rev-vdW-DF2 gives CaBi2Te4 (space group R-3m, rhombohedral) a mean atomic volume of 34.9 A^3/atom. hybrid DFT (HSE06) predicts that NaSbS2 (space group Fd-3m, cubic) has a calculated smallest direct band-gap energy Eg,dir of 2.04 eV. In experiments on NaSbS2 (alloy, Fm-3m), the smallest direct gap is 2.0 eV (film, optical absorption). DFT (r2SCAN) predicts that InGa3O3N2 (space group P63mc, hexagonal) has a calculated smallest direct band-gap energy Eg,dir of 1.54 eV. DFT (r2SCAN) gives MgAl2S4 (space group Pmn21) a calculated smallest direct band-gap energy Eg,dir of 3.71 eV. As measured, MgAl2S4 (Pnma) has a band gap of 4.14 eV (single crystal, 300 K, optical energy gap). DFT (r2SCAN) predicts that Mn3CoH5 (space group C2/c) has a calculated electronic band gap of 0.00 eV. hybrid DFT (HSE06) gives Mg2AlCr3O8 (space group R-3m) a mean atomic volume of 10.1 A^3/atom. DFT (r2SCAN) gives CsFePdF6 (space group Imma, orthorhombic) a maximum local moment m_max of 3.97 μB, a μ0M of 0.23 T and an energy change from FM to the most stable non-FM ordering of 8 meV per magnetic atom. DFT (r2SCAN) predicts that MnHfS2 (space group P63/mmc, hexagonal) has a maximum local moment m_max of 4.10 μB, a μ0M of 0.00 T, a magnitude of the spin polarization at the Fermi level of 0.0 % and an energy change from FM to the most stable non-FM ordering of -80 meV per magnetic atom.